Relaxed structures from a DFT study of Sr on Sc's site in Sc2O3 (Ia-3)

They can include metastable forms and reference structures, such as a clean host or a free molecule. Learned potentials proposed many of the starting structures, and made any amorphous part.

A periodic cell (O96Sc63Sr, charge -1), relaxed in r2SCAN:
160
Lattice="-9.8336 -9.8336 0 -9.8336 0 -9.8336 0 -9.8336 -9.8336" pbc="T T T"
Sr -19.664 -19.664 -19.663
O -11.39 -11.217 -18.529
O -13.83 -13.376 -18.368
O -16.032 -15.688 -18.275
Sc -12.653 -14.765 -17.206
Sc -11.994 -9.802 -17.173
Sc -14.745 -12.293 -16.854
Sc -9.868 -7.36 -16.847
O -8.555 -8.89 -16.165
O -16.036 -13.819 -16.148
O -13.475 -10.771 -16.118
O -15.688 -18.276 -16.032
O -13.818 -16.15 -16.035
O -10.767 -11.226 -15.979
O -18.275 -16.034 -15.688
O -13.352 -13.462 -15.683
O -11.222 -8.538 -15.625
Sc -17.206 -12.653 -14.764
Sc -7.382 -7.727 -14.762
Sc -12.292 -16.855 -14.745
Sc -14.748 -14.749 -14.748
Sc -12.287 -11.937 -14.735
Sc -9.832 -9.832 -14.748
O -13.375 -18.369 -13.829
O -16.149 -16.036 -13.818
O -11.221 -13.454 -13.809
O -8.43 -11.122 -13.809
O -13.361 -8.54 -13.807
O -10.769 -16.119 -13.475
O -15.683 -13.353 -13.461
O -13.81 -11.222 -13.453
O -8.889 -8.434 -13.462
O -10.773 -6.305 -13.454
O -13.461 -15.685 -13.352
O -18.368 -13.831 -13.375
O -8.539 -13.809 -13.361
O -6.212 -8.895 -13.363
O -11.117 -10.768 -13.331
Sc -14.763 -17.207 -12.652
Sc -9.828 -12.288 -12.641
Sc -16.854 -14.746 -12.292
Sc -11.936 -14.735 -12.287
Sc -12.641 -9.829 -12.287
Sc -7.722 -9.833 -12.294
Sc -2.817 -9.8 -12.306
Sc -11.94 -4.905 -12.284
Sc -9.801 -17.173 -11.994
Sc -14.735 -12.288 -11.936
Sc -4.904 -12.285 -11.94
Sc -9.835 -7.374 -11.944
O -11.216 -18.53 -11.389
O -8.537 -15.626 -11.222
O -13.453 -13.81 -11.22
O -18.53 -11.39 -11.216
O -15.979 -10.768 -11.225
O -6.205 -10.779 -11.234
O -11.121 -8.891 -11.223
O -8.546 -5.86 -11.237
O -10.767 -13.332 -11.116
O -8.89 -11.224 -11.121
O -13.809 -8.431 -11.121
O -4.041 -8.446 -11.129
O -5.859 -6.307 -11.128
O -10.777 -3.503 -11.111
O -11.225 -15.98 -10.767
O -16.119 -13.476 -10.769
O -6.304 -13.455 -10.772
O -13.332 -11.118 -10.767
O -3.502 -11.113 -10.777
O -8.443 -8.547 -10.777
O -11.233 -6.206 -10.778
Sc -7.359 -16.848 -9.868
Sc -2.494 -7.674 -9.865
Sc -9.831 -14.749 -9.832
Sc -12.287 -12.642 -9.827
Sc -17.173 -11.995 -9.801
Sc -7.373 -11.945 -9.835
Sc -14.749 -9.833 -9.831
Sc -9.834 -9.834 -9.833
Sc -4.918 -9.836 -9.836
Sc -12.294 -7.723 -9.831
Sc -7.38 -7.027 -9.839
Sc -9.836 -4.919 -9.835
Sc -4.917 -4.918 -9.833
Sc -12.306 -2.819 -9.799
O -8.434 -13.463 -8.888
O -11.224 -11.121 -8.89
O -16.166 -8.556 -8.889
O -6.336 -8.551 -8.899
O -13.363 -6.213 -8.894
O -3.549 -6.193 -8.897
O -8.442 -3.689 -8.899
O -8.89 -16.167 -8.555
O -8.9 -6.337 -8.55
O -13.808 -13.362 -8.539
O -15.625 -11.223 -8.537
O -5.859 -11.238 -8.546
O -10.777 -8.445 -8.546
O -11.122 -13.809 -8.43
O -8.546 -10.778 -8.444
O -13.462 -8.89 -8.433
O -3.688 -8.901 -8.441
O -1.14 -8.275 -8.448
O -6.214 -5.858 -8.446
O -11.13 -4.042 -8.444
O -8.448 -1.141 -8.274
Sc -9.832 -12.295 -7.722
Sc -14.763 -7.383 -7.726
Sc -4.933 -7.381 -7.731
Sc -9.866 -2.495 -7.673
Sc -7.727 -14.764 -7.382
Sc -16.848 -9.868 -7.359
Sc -11.945 -9.836 -7.373
Sc -7.026 -9.84 -7.38
Sc -7.731 -4.934 -7.38
Sc -2.813 -4.923 -7.375
Sc -9.839 -7.381 -7.026
Sc -4.903 -2.461 -7.014
O -13.454 -10.774 -6.303
O -8.55 -8.901 -6.335
O -11.128 -5.859 -6.306
O -1.299 -5.837 -6.291
O -6.206 -3.984 -6.314
O -8.894 -13.364 -6.212
O -10.778 -11.234 -6.205
O -5.857 -8.447 -6.213
O -3.984 -6.316 -6.206
O -8.898 -3.55 -6.192
O -6.306 -11.129 -5.859
O -11.237 -8.546 -5.858
O -8.446 -6.215 -5.858
O -3.518 -3.632 -5.849
O -6.291 -1.3 -5.836
Sc -12.284 -11.941 -4.904
Sc -9.835 -9.837 -4.918
Sc -4.917 -9.834 -4.916
Sc -7.38 -7.732 -4.932
Sc -2.461 -7.016 -4.902
Sc -9.834 -4.918 -4.917
Sc -4.919 -4.92 -4.919
Sc 0 -4.917 -4.916
Sc -7.375 -2.814 -4.922
Sc -4.916 -0.001 -4.916
O -8.445 -11.131 -4.04
O -6.315 -6.207 -3.983
O -1.392 -3.635 -3.978
O -8.9 -8.443 -3.688
O -5.849 -3.519 -3.631
O -3.979 -1.393 -3.634
O -11.112 -10.778 -3.502
O -6.192 -8.898 -3.548
O -3.631 -5.85 -3.518
Sc -9.799 -12.307 -2.817
Sc -4.922 -7.376 -2.812
Sc -7.674 -9.866 -2.494
Sc -7.014 -4.904 -2.461
O -3.634 -3.98 -1.392
O -5.836 -6.291 -1.298
O -8.274 -8.449 -1.139
Sc -4.916 -4.917 0

A periodic cell (O96Sc63Sr, charge +1), relaxed in r2SCAN:
160
Lattice="-9.8336 -9.8336 0 -9.8336 0 -9.8336 0 -9.8336 -9.8336" pbc="T T T"
O -11.369 -11.191 -18.502
O -13.835 -13.349 -18.36
O -16.027 -15.665 -18.294
Sc -12.657 -14.76 -17.195
Sc -11.993 -9.792 -17.166
Sc -9.856 -7.37 -16.873
Sc -14.763 -12.28 -16.845
O -8.562 -8.896 -16.163
O -16.048 -13.807 -16.147
O -13.482 -10.769 -16.117
O -15.693 -18.267 -16.036
O -13.828 -16.141 -16.039
O -10.775 -11.234 -15.957
O -18.276 -16.031 -15.709
O -13.365 -13.456 -15.682
O -11.222 -8.54 -15.643
Sc -17.193 -12.658 -14.779
Sc -7.386 -7.723 -14.761
Sc -14.759 -19.652 -14.749
Sc -12.304 -16.84 -14.743
Sc -14.756 -14.748 -14.748
Sc -9.841 -14.735 -14.735
Sc -12.303 -11.937 -14.718
Sc -9.841 -9.83 -14.736
O -13.377 -18.359 -13.834
O -16.16 -16.033 -13.821
O -11.226 -13.446 -13.805
O -8.439 -11.109 -13.808
O -13.368 -8.536 -13.814
O -10.785 -16.11 -13.477
O -15.709 -13.355 -13.457
O -8.891 -8.422 -13.461
O -10.791 -6.332 -13.491
O -13.473 -15.676 -13.355
O -18.383 -13.85 -13.424
O -13.854 -11.21 -13.444
O -6.215 -8.89 -13.369
O -8.539 -13.794 -13.344
O -11.14 -10.758 -13.316
Sc -14.768 -17.205 -12.657
Sc -9.837 -12.274 -12.632
Sc -12.014 -5.004 -12.376
Sc -16.872 -14.759 -12.299
Sc -11.953 -14.72 -12.288
Sc -12.67 -9.823 -12.285
Sc -7.722 -9.828 -12.295
Sc -2.813 -9.779 -12.314
Sc -9.813 -17.147 -12.003
Sc -9.834 -7.368 -11.955
Sc -14.798 -12.29 -11.929
Sc -4.877 -12.268 -11.942
O -11.191 -18.543 -11.396
O -8.535 -15.62 -11.225
O -13.48 -13.784 -11.236
O -16.249 -10.831 -11.172
O -6.194 -10.778 -11.246
O -11.147 -8.847 -11.23
O -8.556 -5.846 -11.223
O -10.792 -13.312 -11.114
O -8.893 -11.211 -11.12
O -13.85 -8.427 -11.126
O -4.029 -8.438 -11.138
O -5.868 -6.313 -11.137
O -9.169 -2.156 -10.964
O -10.346 -3.1 -10.917
O -11.225 -15.976 -10.777
O -16.137 -13.503 -10.755
O -6.251 -13.443 -10.773
O -13.439 -11.102 -10.768
O -3.491 -11.088 -10.769
O -8.454 -8.536 -10.785
O -11.236 -6.109 -10.797
Sc -7.364 -16.823 -9.871
Sc -2.484 -7.681 -9.874
Sc -9.843 -14.73 -9.842
Sc -12.318 -12.618 -9.835
Sc -7.369 -11.935 -9.843
Sr -19.64 -9.835 -9.835
Sc -14.811 -9.81 -9.834
Sc -9.841 -9.818 -9.845
Sc -4.921 -9.822 -9.841
Sc -12.316 -7.707 -9.84
Sc -7.361 -7.038 -9.848
Sc -14.729 -4.909 -9.837
Sc -4.908 -4.935 -9.843
Sc -17.131 -12.096 -9.662
Sc -9.782 -4.994 -9.744
Sc -12.35 -2.741 -9.707
O -8.436 -13.45 -8.902
O -11.247 -11.098 -8.91
O -6.33 -8.55 -8.909
O -16.199 -8.544 -8.883
O -13.361 -6.202 -8.893
O -3.536 -6.196 -8.907
O -8.421 -3.742 -8.815
O -8.889 -16.154 -8.567
O -10.807 -8.418 -8.556
O -13.825 -13.365 -8.544
O -15.629 -11.229 -8.527
O -5.862 -11.228 -8.545
O -8.556 -10.762 -8.458
O -13.496 -8.888 -8.462
O -1.112 -8.303 -8.474
O -8.886 -6.364 -8.537
O -11.141 -4.032 -8.479
O -11.136 -13.788 -8.443
O -3.678 -8.9 -8.445
O -6.206 -5.866 -8.445
O -8.447 -1.161 -8.274
Sc -9.842 -12.279 -7.743
Sc -14.776 -7.37 -7.725
Sc -4.921 -7.381 -7.74
Sc -9.868 -2.502 -7.639
Sc -7.73 -14.745 -7.403
Sc -11.963 -9.823 -7.397
Sc -7.035 -9.833 -7.397
Sc -2.814 -4.918 -7.394
Sc -16.859 -9.857 -7.339
Sc -7.701 -4.958 -7.331
Sc -9.865 -7.378 -7.022
Sc -4.896 -2.458 -7.007
O -13.457 -10.764 -6.311
O -8.56 -8.892 -6.348
O -11.133 -5.843 -6.31
O -1.299 -5.849 -6.322
O -6.2 -3.972 -6.31
O -8.914 -13.349 -6.216
O -10.777 -11.221 -6.211
O -5.861 -8.438 -6.225
O -3.988 -6.31 -6.215
O -8.89 -3.546 -6.165
O -11.246 -8.538 -5.862
O -8.466 -6.212 -5.852
O -3.509 -3.627 -5.85
O -6.33 -11.114 -5.85
O -6.29 -1.293 -5.835
Sc -9.83 -14.791 -4.962
Sc -9.851 -9.794 -4.951
Sc -7.376 -7.693 -4.978
Sc -2.468 -7.043 -4.952
Sc -12.318 -11.918 -4.931
Sc -4.903 -9.829 -4.945
Sc -4.934 -4.905 -4.942
Sc -7.378 -2.796 -4.903
O -6.316 -6.191 -3.992
O -8.426 -11.107 -3.93
O -1.43 -3.654 -3.929
O -8.892 -8.403 -3.721
O -6.174 -8.863 -3.563
O -5.829 -3.51 -3.628
O -3.973 -1.376 -3.638
O -11.113 -10.764 -3.546
O -3.648 -5.86 -3.536
Sc -9.829 -12.318 -3.047
Sc -4.925 -7.356 -2.818
Sc -7.62 -9.712 -2.588
Sc -7.008 -4.884 -2.46
O -3.482 -3.931 -1.373
O -5.822 -6.271 -1.304
O -8.276 -8.454 -1.157

A periodic cell (O48Sc31Sr, charge +1), relaxed in HSE06 with forces of up to 0.18 eV/Å left:
80
Lattice="0 0 -9.8336 0 9.8336 0 9.8336 0 0" pbc="T T T"
Sc 0.071 4.852 -9.754
Sc 7.298 7.097 -9.698
Sc 2.556 7.569 -9.677
O 3.467 1.269 -8.895
O 6.297 3.637 -8.9
O 1.439 6.089 -8.814
O 8.281 8.48 -8.661
O 0.968 3.454 -8.564
O 6.134 0.938 -8.469
O 8.689 1.548 -8.477
O 3.649 3.971 -8.468
O 8.534 5.817 -8.484
O 5.842 6.294 -8.517
O 4.044 8.423 -8.525
O 1.396 8.664 -8.303
Sc 4.897 2.445 -7.741
Sc 9.811 7.334 -7.65
Sc 2.144 4.866 -7.355
Sc 7.026 4.896 -7.379
Sc 2.809 9.795 -7.363
Sc 7.655 0.045 -7.348
Sc 9.793 2.452 -7.039
Sc 4.939 7.375 -6.987
O 1.27 0.932 -6.363
O 8.537 3.981 -6.311
O 3.636 5.853 -6.3
O 6.203 8.895 -6.271
O 3.974 1.382 -6.225
O 5.849 3.523 -6.22
O 0.941 6.279 -6.174
O 8.906 8.425 -6.116
O 1.373 3.616 -5.876
O 8.444 1.29 -5.82
O 6.325 6.205 -5.841
O 3.543 8.535 -5.833
Sc 2.459 2.133 -4.991
Sc 4.934 0.009 -4.94
Sc 9.824 0.034 -4.933
Sc 7.365 2.795 -4.947
Sc 0.01 4.878 -4.945
Sc 4.911 4.915 -4.936
Sc 2.491 7.009 -4.929
Sc 7.355 7.745 -4.893
O 6.289 1.307 -3.997
O 3.52 3.637 -4
O 8.424 6.189 -3.906
O 1.418 8.562 -3.914
O 0.965 1.435 -3.719
O 8.87 3.529 -3.67
O 3.659 0.971 -3.58
O 1.307 5.829 -3.587
O 3.999 6.308 -3.62
O 5.84 8.474 -3.612
O 6.19 3.969 -3.539
O 8.552 8.907 -3.5
Sc 0.019 7.356 -3.043
Sc 4.904 2.472 -2.833
Sc 2.233 0.123 -2.589
Sc 7.004 0.058 -2.469
Sc 7.646 4.843 -2.543
Sc 2.829 4.933 -2.467
Sc 0.032 2.522 -2.182
Sc 4.927 7.393 -2.098
O 8.447 1.186 -1.553
O 1.311 4.037 -1.383
O 6.348 5.923 -1.376
O 3.45 8.829 -1.355
O 5.778 1.394 -1.308
O 4.009 3.558 -1.32
O 1.55 1.37 -1.173
O 9.351 6.77 -1.084
O 0.674 7.684 -1.138
O 8.454 3.8 -0.976
O 3.614 6.182 -0.924
O 6.268 8.581 -0.926
Sc 2.5 2.809 -0.052
Sr 0.01 0.006 -0.009
Sc 4.869 0.024 -0.004
Sc 7.334 2.174 -0.036
Sc 4.954 4.896 -0.006

A periodic cell (O48Sc31Sr, charge -1), relaxed in HSE06 with forces of up to 0.14 eV/Å left:
80
Lattice="0 0 -9.8336 0 9.8336 0 9.8336 0 0" pbc="T T T"
Sr 0.008 0.004 -9.823
Sc 4.92 4.919 -9.826
Sc 9.832 4.918 -9.829
Sc 7.371 7.018 -9.788
Sc 2.495 7.667 -9.801
Sc 4.917 9.832 -9.828
O 3.482 1.275 -8.886
O 6.275 3.631 -8.89
O 1.396 6.141 -8.888
O 8.284 8.448 -8.685
O 0.944 3.482 -8.556
O 5.85 6.28 -8.52
O 4.04 8.437 -8.532
O 6.144 0.941 -8.434
O 8.687 1.554 -8.439
O 3.625 3.97 -8.448
O 8.54 5.798 -8.43
O 1.394 8.684 -8.275
Sc 4.892 2.445 -7.724
Sc 9.807 7.343 -7.668
Sc 2.104 4.89 -7.384
Sc 7.014 4.896 -7.368
Sc 2.82 9.791 -7.359
Sc 7.673 0.028 -7.337
Sc 9.793 2.47 -7.013
Sc 4.939 7.372 -7.006
O 1.277 0.943 -6.348
O 8.527 3.988 -6.272
O 3.63 5.845 -6.309
O 6.204 8.896 -6.269
O 3.974 1.38 -6.205
O 5.848 3.518 -6.198
O 0.939 6.275 -6.198
O 8.894 8.439 -6.139
O 1.382 3.623 -5.857
O 8.441 1.294 -5.791
O 6.317 6.203 -5.84
O 3.557 8.525 -5.84
Sc 4.919 -0.001 -4.91
Sc 2.446 2.102 -4.937
Sc 7.375 2.819 -4.892
Sc 0.003 4.918 -4.912
Sc 4.919 4.918 -4.912
Sc 2.462 7.012 -4.932
Sc 7.391 7.732 -4.885
Sc 0.003 9.832 -4.911
O 6.282 1.307 -3.982
O 3.521 3.629 -3.982
O 8.456 6.21 -3.967
O 1.399 8.538 -4.03
O 0.942 1.396 -3.686
O 3.634 0.938 -3.554
O 8.897 3.561 -3.628
O 3.989 6.313 -3.624
O 5.864 8.453 -3.618
O 6.207 3.988 -3.515
O 1.309 5.848 -3.549
O 8.559 8.893 -3.478
Sc 4.899 2.459 -2.816
Sc 0.042 7.368 -2.81
Sc 7.019 0.042 -2.461
Sc 2.82 4.936 -2.456
Sc 2.164 9.807 -2.488
Sc 7.733 4.945 -2.438
Sc 0.029 2.492 -2.16
Sc 4.944 7.39 -2.097
O 8.448 1.145 -1.545
O 1.294 4.037 -1.391
O 6.211 5.863 -1.375
O 1.149 8.283 -1.381
O 3.688 8.892 -1.389
O 5.798 1.397 -1.288
O 3.991 3.556 -1.302
O 8.893 6.352 -1.271
O 1.556 1.39 -1.144
O 8.44 3.688 -0.938
O 3.562 6.199 -0.934
O 6.352 8.559 -0.937
Sc 7.343 2.163 -0.021
Sc 2.471 2.817 -0.038

A periodic cell (O48Sc31Sr, net moment 1 μB), relaxed in HSE06:
80
Lattice="0 0 -9.8336 0 9.8336 0 9.8336 0 0" pbc="T T T"
Sc 4.91 0.032 -9.794
Sc 0 4.92 -9.823
Sc 4.935 4.899 -9.825
Sc 7.358 7.032 -9.78
Sc 2.553 7.585 -9.654
O 3.47 1.274 -8.886
O 6.284 3.625 -8.882
O 1.395 6.127 -8.859
O 8.287 8.458 -8.697
O 0.938 3.483 -8.558
O 8.697 1.528 -8.461
O 5.844 6.281 -8.518
O 4.054 8.442 -8.519
O 6.135 0.936 -8.442
O 3.627 3.971 -8.447
O 8.531 5.806 -8.44
O 1.392 8.665 -8.256
Sc 4.889 2.457 -7.72
Sc 9.792 7.331 -7.647
Sc 2.108 4.875 -7.367
Sc 7.015 4.9 -7.366
Sc 7.669 0.026 -7.339
Sc 2.811 9.803 -7.343
Sc 9.786 2.467 -7.026
Sc 4.952 7.369 -6.988
O 1.271 0.945 -6.352
O 8.528 3.987 -6.281
O 3.63 5.854 -6.308
O 6.205 8.9 -6.262
O 3.972 1.386 -6.205
O 5.844 3.523 -6.198
O 0.941 6.276 -6.188
O 8.886 8.443 -6.138
O 1.377 3.624 -5.865
O 8.431 1.297 -5.804
O 6.322 6.21 -5.831
O 3.556 8.534 -5.833
Sc 2.452 2.131 -4.965
Sc 4.928 0.006 -4.917
Sc 9.818 0.013 -4.925
Sc 7.373 2.824 -4.897
Sc 0.004 4.908 -4.923
Sc 4.919 4.918 -4.914
Sc 2.467 7.019 -4.931
Sc 7.381 7.74 -4.88
O 6.285 1.311 -3.973
O 3.522 3.635 -3.984
O 8.471 6.222 -3.965
O 1.385 8.556 -4.013
O 0.937 1.426 -3.707
O 3.637 0.96 -3.557
O 8.89 3.568 -3.631
O 1.31 5.849 -3.558
O 3.987 6.308 -3.621
O 5.854 8.456 -3.61
O 6.213 4 -3.512
O 8.564 8.893 -3.463
Sc 0.036 7.342 -2.865
Sc 4.91 2.482 -2.817
Sc 2.146 0.086 -2.579
Sc 7.003 0.042 -2.456
Sc 2.819 4.934 -2.453
Sc 7.735 4.95 -2.451
Sc 0.012 2.514 -2.157
Sc 4.944 7.343 -2.108
O 8.447 1.143 -1.535
O 1.29 4.047 -1.39
O 6.23 5.868 -1.38
O 1.329 8.226 -1.357
O 3.543 8.851 -1.423
O 5.78 1.389 -1.287
O 3.987 3.552 -1.303
O 8.939 6.426 -1.262
O 1.538 1.401 -1.161
O 8.435 3.71 -0.942
O 3.585 6.189 -0.914
O 6.264 8.56 -0.931
Sc 7.345 2.163 -0.026
Sc 2.464 2.825 -0.036
Sr 0.034 9.821 0

A periodic cell (O48Sc31Sr, net moment 1 μB), relaxed in HSE06 with forces of up to 0.13 eV/Å left:
80
Lattice="0 0 -9.8336 0 9.8336 0 9.8336 0 0" pbc="T T T"
Sc 0.025 4.905 -9.811
Sc 7.37 6.999 -9.801
Sc 2.485 7.669 -9.815
Sc 4.902 9.818 -9.825
Sc 7.252 2.153 -9.75
O 3.477 1.27 -8.894
O 6.269 3.637 -8.879
O 1.383 6.137 -8.903
O 8.289 8.443 -8.696
O 0.939 3.472 -8.563
O 3.622 3.974 -8.452
O 8.535 5.779 -8.451
O 5.852 6.286 -8.527
O 4.021 8.431 -8.543
O 6.119 0.939 -8.413
O 8.667 1.538 -8.439
O 1.364 8.694 -8.307
Sc 4.86 2.452 -7.707
Sc 9.797 7.337 -7.674
Sc 2.106 4.89 -7.382
Sc 7.007 4.908 -7.355
Sc 2.804 9.787 -7.37
Sc 7.667 0.013 -7.325
Sc 9.788 2.465 -7.014
Sc 4.925 7.371 -7.014
O 1.267 0.936 -6.359
O 8.52 3.987 -6.284
O 3.628 5.843 -6.314
O 6.195 8.888 -6.272
O 3.963 1.377 -6.214
O 5.843 3.521 -6.201
O 0.94 6.281 -6.213
O 8.882 8.431 -6.131
O 1.377 3.625 -5.868
O 3.545 8.53 -5.853
O 8.438 1.289 -5.792
O 6.314 6.212 -5.84
Sc 2.458 2.107 -4.964
Sc 4.903 0.003 -4.929
Sc 7.374 2.816 -4.901
Sc -0.001 4.933 -4.937
Sc 4.911 4.917 -4.922
Sc 2.459 7.015 -4.942
Sc 7.375 7.733 -4.887
Sc 0.003 9.83 -4.919
O 6.268 1.305 -3.991
O 3.519 3.627 -3.983
O 8.446 6.228 -3.969
O 1.386 8.531 -4.033
O 0.965 1.396 -3.712
O 3.638 0.942 -3.561
O 8.912 3.583 -3.65
O 1.31 5.843 -3.56
O 3.993 6.321 -3.631
O 5.86 8.468 -3.618
O 6.206 3.986 -3.531
O 8.562 8.933 -3.414
Sc 4.9 2.466 -2.822
Sc 0.048 7.356 -2.807
Sc 6.959 0.029 -2.498
Sc 7.719 4.938 -2.49
Sc 2.84 4.952 -2.47
Sc 2.177 9.792 -2.508
Sc 0.167 2.556 -2.249
Sc 4.947 7.378 -2.101
O 8.476 1.3 -1.619
O 1.311 4.054 -1.394
O 6.215 5.849 -1.385
O 1.13 8.286 -1.38
O 3.689 8.885 -1.397
O 5.825 1.387 -1.283
O 3.995 3.553 -1.305
O 8.896 6.264 -1.28
O 1.57 1.394 -1.172
O 8.413 3.542 -0.986
O 3.564 6.205 -0.938
O 6.36 8.56 -0.946
Sr 0.003 0.028 -0.008
Sc 2.484 2.812 -0.032
Sc 4.91 4.928 0.001

A periodic cell (O48Sc31Sr, charge +1), relaxed in DD-RSH-CAM with forces of up to 0.12 eV/Å left:
80
Lattice="0 0 -9.8336 0 9.8336 0 9.8336 0 0" pbc="T T T"
Sc 0.072 4.852 -9.752
Sc 7.295 7.097 -9.699
Sc 2.556 7.567 -9.676
O 3.475 1.275 -8.893
O 6.294 3.63 -8.899
O 1.435 6.093 -8.812
O 8.284 8.476 -8.661
O 0.967 3.459 -8.557
O 6.138 0.945 -8.473
O 8.69 1.543 -8.476
O 3.647 3.966 -8.473
O 8.532 5.82 -8.489
O 5.846 6.289 -8.515
O 4.039 8.427 -8.522
O 1.393 8.667 -8.312
Sc 4.897 2.446 -7.737
Sc 9.81 7.336 -7.646
Sc 7.656 0.041 -7.352
Sc 2.145 4.869 -7.358
Sc 7.026 4.897 -7.379
Sc 2.809 9.794 -7.362
Sc 9.794 2.451 -7.038
Sc 4.941 7.376 -6.991
O 1.276 0.934 -6.356
O 8.533 3.978 -6.308
O 3.633 5.859 -6.295
O 6.21 8.893 -6.267
O 3.972 1.377 -6.228
O 5.856 3.527 -6.222
O 0.942 6.275 -6.18
O 8.904 8.43 -6.119
O 1.371 3.614 -5.88
O 8.446 1.292 -5.825
O 6.318 6.21 -5.842
O 3.549 8.53 -5.837
Sc 2.46 2.136 -4.991
Sc 4.936 0.008 -4.942
Sc 9.821 0.035 -4.934
Sc 7.369 2.793 -4.944
Sc 0.012 4.879 -4.948
Sc 4.909 4.917 -4.938
Sc 2.488 7.009 -4.93
Sc 7.355 7.745 -4.893
O 6.284 1.31 -3.997
O 3.527 3.635 -3.998
O 8.429 6.19 -3.905
O 1.415 8.563 -3.91
O 0.97 1.431 -3.717
O 8.87 3.537 -3.668
O 3.661 0.977 -3.59
O 1.313 5.832 -3.592
O 3.993 6.303 -3.615
O 5.843 8.477 -3.605
O 6.189 3.964 -3.55
O 8.546 8.905 -3.507
Sc 0.021 7.357 -3.032
Sc 4.906 2.471 -2.831
Sc 2.238 0.127 -2.592
Sc 7.005 0.063 -2.472
Sc 7.641 4.842 -2.547
Sc 2.828 4.928 -2.465
Sc 0.029 2.522 -2.185
Sc 4.924 7.392 -2.094
O 8.447 1.187 -1.55
O 1.313 4.032 -1.38
O 6.349 5.924 -1.373
O 5.781 1.387 -1.311
O 4.005 3.56 -1.322
O 3.446 8.828 -1.35
O 1.539 1.371 -1.17
O 9.365 6.769 -1.075
O 0.662 7.674 -1.124
O 8.461 3.798 -0.983
O 3.617 6.184 -0.925
O 6.262 8.577 -0.931
Sc 2.495 2.812 -0.05
Sc 4.871 0.02 -0.002
Sr 9.831 0.002 -0.01
Sc 7.339 2.172 -0.037
Sc 4.953 4.896 -0.006

A periodic cell (O48Sc31Sr, net moment 1 μB), relaxed in DD-RSH-CAM with forces of up to 0.16 eV/Å left:
80
Lattice="0 0 -9.8336 0 9.8336 0 9.8336 0 0" pbc="T T T"
Sr 0.03 0.035 -9.806
Sc 0.001 4.895 -9.815
Sc 4.909 4.928 -9.828
Sc 7.37 7.006 -9.8
Sc 2.484 7.663 -9.809
Sc 4.908 9.825 -9.825
Sc 7.266 2.191 -9.74
O 3.483 1.277 -8.895
O 6.262 3.638 -8.869
O 1.373 6.137 -8.901
O 8.296 8.448 -8.698
O 0.944 3.475 -8.557
O 3.616 3.971 -8.455
O 5.852 6.282 -8.523
O 4.027 8.443 -8.543
O 6.125 0.953 -8.421
O 8.666 1.544 -8.445
O 8.528 5.788 -8.45
O 1.379 8.685 -8.299
Sc 4.86 2.454 -7.704
Sc 9.802 7.335 -7.673
Sc 2.1 4.896 -7.386
Sc 7.008 4.912 -7.352
Sc 2.805 9.786 -7.369
Sc 7.663 0.014 -7.329
Sc 9.789 2.471 -7.011
Sc 4.923 7.371 -7.017
O 1.27 0.942 -6.35
O 8.517 3.985 -6.279
O 3.622 5.847 -6.306
O 6.197 8.886 -6.273
O 3.953 1.374 -6.218
O 5.843 3.527 -6.202
O 0.94 6.276 -6.211
O 8.879 8.439 -6.134
O 1.372 3.625 -5.869
O 3.544 8.526 -5.857
O 8.44 1.293 -5.8
O 6.306 6.214 -5.846
Sc 2.452 2.11 -4.955
Sc 0 0.003 -4.917
Sc 4.895 0.002 -4.942
Sc 7.373 2.816 -4.902
Sc 4.915 4.919 -4.918
Sc 9.829 4.936 -4.933
Sc 2.454 7.017 -4.94
Sc 7.379 7.721 -4.895
O 6.256 1.3 -3.998
O 3.53 3.625 -3.98
O 8.451 6.226 -3.961
O 1.378 8.533 -4.024
O 0.963 1.397 -3.706
O 8.912 3.585 -3.651
O 3.637 0.942 -3.565
O 1.312 5.85 -3.56
O 3.984 6.311 -3.628
O 5.844 8.453 -3.632
O 6.212 3.978 -3.533
O 8.547 8.928 -3.426
Sc 4.906 2.468 -2.821
Sc 0.04 7.357 -2.8
Sc 2.841 4.949 -2.469
Sc 7.728 4.921 -2.46
Sc 2.172 9.804 -2.5
Sc 6.918 9.82 -2.526
Sc 0.172 2.591 -2.243
Sc 4.936 7.367 -2.099
O 8.501 1.2 -1.702
O 1.321 4.062 -1.388
O 6.216 5.847 -1.372
O 1.132 8.3 -1.379
O 3.687 8.889 -1.392
O 5.881 1.39 -1.293
O 4 3.554 -1.305
O 8.892 6.277 -1.278
O 1.55 1.409 -1.171
O 8.45 3.535 -0.988
O 6.338 8.548 -0.954
O 3.569 6.206 -0.939
Sc 2.484 2.817 -0.034
